Q: What does PET-OMAD-S (machine-learned potential) give for Au2Ag6Bi in Immm?
A: The shear modulus (Hill average) is 24.00 GPa, the Young's modulus (Hill average) is 66.88 GPa, the Poisson's ratio (Hill average) is 0.393, the longitudinal speed of sound in a polycrystal is 3.270 km/s, the transverse speed of sound in a polycrystal is 1.371 km/s and the elastic Debye temperature is 175.9 K.

Task: estimate the SevenNet-l3i5 (machine-learned potential) result for tetragonal Ni<sub>4</sub>Pd<sub>3</sub>Co in No. 123.
Answer: shear modulus (Hill average) 57.30 GPa, Young's modulus (Hill average) 156.2 GPa, elastic constant C11 287.5 GPa, elastic constant C12 109.4 GPa, elastic constant C13 177.6 GPa and elastic constant C33 213.3 GPa

Q: What does PET-OMat-S (machine-learned potential) give for monoclinic Pt<sub>6</sub>Sr<sub>2</sub>Si in No. 12?
A: The shear modulus (Hill average) is 41.32 GPa, the Young's modulus (Hill average) is 111.8 GPa, the Poisson's ratio (Hill average) is 0.353, the longitudinal speed of sound in a polycrystal is 3.695 km/s, the transverse speed of sound in a polycrystal is 1.761 km/s and the elastic Debye temperature is 220.9 K.

Q: What does r2SCAN give for CdSiO3 in R-3c?
A: The shear modulus (Hill average) is 129.2 GPa, the Young's modulus (Hill average) is 332.1 GPa, the Poisson's ratio (Hill average) is 0.285, the longitudinal speed of sound in a polycrystal is 7.958 km/s, the transverse speed of sound in a polycrystal is 4.363 km/s and the elastic Debye temperature is 690.6 K.

Q: What does SevenNet-0 (machine-learned potential) give for trigonal MoCs<sub>2</sub>I<sub>6</sub> in No. 164?
A: The shear modulus (Hill average) is 2.36 GPa, the Young's modulus (Hill average) is 6.36 GPa, the elastic constant C11 is 14.03 GPa, the elastic constant C12 is 6.61 GPa, the elastic constant C13 is 3.59 GPa and the elastic constant C33 is 9.31 GPa.

When HfO2 (P21/c) is measured, the shear modulus is 109.2 GPa (powder, sonic resonance at room temperature) and the Young's modulus is 283.6 GPa (powder, sonic resonance at room temperature).
Q: What does PBEsol give for tetragonal hafnia?
A: The shear modulus (Hill average) is 69.64 GPa, the Young's modulus (Hill average) is 187.3 GPa, the elastic constant C11 is 387.9 GPa, the elastic constant C12 is 239.6 GPa and the elastic constant C13 is 73.08 GPa.

Task: estimate the PET-MAD-S 1.6 (machine-learned potential) result for Ge2Pb7C3 in Cm.
Answer: shear modulus (Hill average) 11.10 GPa, Young's modulus (Hill average) 30.25 GPa, Poisson's ratio (Hill average) 0.362, longitudinal speed of sound in a polycrystal 2.382 km/s, transverse speed of sound in a polycrystal 1.106 km/s and elastic Debye temperature 127.0 K

Q: What does PET-OMat-S (machine-learned potential) give for tetragonal Ta<sub>2</sub>PtO<sub>6</sub> in No. 136?
A: The shear modulus (Hill average) is 64.01 GPa, the Young's modulus (Hill average) is 172.0 GPa, the elastic constant C11 is 225.8 GPa, the elastic constant C12 is 154.7 GPa, the elastic constant C13 is 151.5 GPa and the elastic constant C33 is 294.0 GPa.

Q: What does r2SCAN give for monoclinic InLaSr<sub>2</sub>Te<sub>4</sub> in No. 10?
A: The shear modulus (Hill average) is 19.65 GPa, the Young's modulus (Hill average) is 49.56 GPa, the Poisson's ratio (Hill average) is 0.261, the longitudinal speed of sound in a polycrystal is 3.406 km/s and the transverse speed of sound in a polycrystal is 1.938 km/s.

Q: What does PET-OMat-S (machine-learned potential) give for Li3BiO4 in I-42m?
A: The shear modulus (Hill average) is 29.52 GPa, the Young's modulus (Hill average) is 75.00 GPa, the elastic constant C11 is 76.00 GPa, the elastic constant C12 is 44.90 GPa, the elastic constant C13 is 43.61 GPa and the elastic constant C33 is 73.83 GPa.

Q: What does EAM (force field) give for monoclinic Fe<sub>4</sub>Pd in No. 12?
A: The shear modulus (Hill average) is 72.47 GPa, the Young's modulus (Hill average) is 191.7 GPa, the Poisson's ratio (Hill average) is 0.322, the longitudinal speed of sound in a polycrystal is 5.531 km/s, the transverse speed of sound in a polycrystal is 2.832 km/s and the elastic Debye temperature is 411.1 K.

Q: What does r2SCAN give for rhombohedral GaCdAsSe in No. 160 (constrained to the CdGaSbSe lattice)?
A: The shear modulus (Hill average) is 25.11 GPa, the Young's modulus (Hill average) is 59.81 GPa, the elastic constant C11 is 64.18 GPa, the elastic constant C12 is 12.70 GPa, the elastic constant C13 is 13.27 GPa and the elastic constant C33 is 85.61 GPa.

Q: What does r2SCAN give for orthorhombic dipotassium oxide in No. 62?
A: The shear modulus (Hill average) is 14.06 GPa, the Young's modulus (Hill average) is 36.41 GPa, the Poisson's ratio (Hill average) is 0.295, the longitudinal speed of sound in a polycrystal is 4.287 km/s and the transverse speed of sound in a polycrystal is 2.313 km/s.

Task: estimate the MACE-MPA-0 (machine-learned potential) result for tetragonal Al<sub>3</sub>Cu<sub>3</sub>PtCo in No. 99.
Answer: shear modulus (Hill average) 48.93 GPa, Young's modulus (Hill average) 132.9 GPa, elastic constant C11 164.1 GPa, elastic constant C12 141.6 GPa, elastic constant C13 151.3 GPa and elastic constant C33 218.0 GPa

Task: estimate the PET-OMat-S (machine-learned potential) result for triclinic VMnLi<sub>4</sub>As<sub>3</sub>O<sub>12</sub> in No. 1.
Answer: shear modulus (Hill average) 34.55 GPa, Young's modulus (Hill average) 89.03 GPa, Poisson's ratio (Hill average) 0.288, longitudinal speed of sound in a polycrystal 5.837 km/s, transverse speed of sound in a polycrystal 3.183 km/s and elastic Debye temperature 452.3 K

Task: estimate the MACE-MPA-0 (machine-learned potential) result for rhombohedral Al<sub>2</sub>SnNi<sub>4</sub>Y in No. 166 (constrained to the YNi<sub>4</sub>GaAl<sub>2</sub> lattice).
Answer: shear modulus (Hill average) 42.12 GPa, Young's modulus (Hill average) 114.5 GPa, elastic constant C11 237.4 GPa, elastic constant C12 123.5 GPa, elastic constant C13 108.7 GPa and elastic constant C33 133.0 GPa